{"compound": "β-NaS", "system": "-1% [0001] uniaxial strain", "method": "revPBE", "calculated energy band gap [eV]": 1.4}
{"compound": "Ba3SrO2I4", "space_group": "Cm", "method": "r²SCAN", "calculated energy band gap [eV]": 3.5}
{"compound": "1T-HfS₂", "space_group": "P3̄m1", "observed": "band gap 1.96 eV", "method": "revTPSS", "calculated energy band gap [eV]": 0.8}
{"compound": "monoclinic HfO₂", "space_group": "P2₁/c", "system": "-1% equibiaxial strain in (100)", "observed": "unstrained HfO2 (monoclinic, P21/c): band gap 5.8 eV", "method": "PBE0", "calculated energy band gap [eV]": 6.3}
{"compound": "orthorhombic SrPbHfTiO₆", "space_group": "Pmmm", "system": "(001)-plane biaxial strain: +3%, cell clamped out of plane", "method": "LDA", "calculated energy band gap [eV]": 2.1}
{"compound": "ferroelectric NaNO₂", "system": "+1.6% [010] uniaxial strain, lateral dimensions fixed", "observed": "unstrained NaNO2 (Imm2): optical gap 3.14 eV (293.15 K, optical absorption edge)", "method": "HSE06@PBE", "calculated energy band gap [eV]": 4.4}
{"compound": "orthorhombic ZrTaSi₂", "space_group": "Pmc2₁", "method": "r²SCAN", "calculated energy band gap [eV]": 0.0}
{"compound": "tetragonal IrCo₂Ni", "space_group": "P4/mmm", "method": "WC", "remark": "not the ground state", "calculated energy band gap [eV]": 0.0}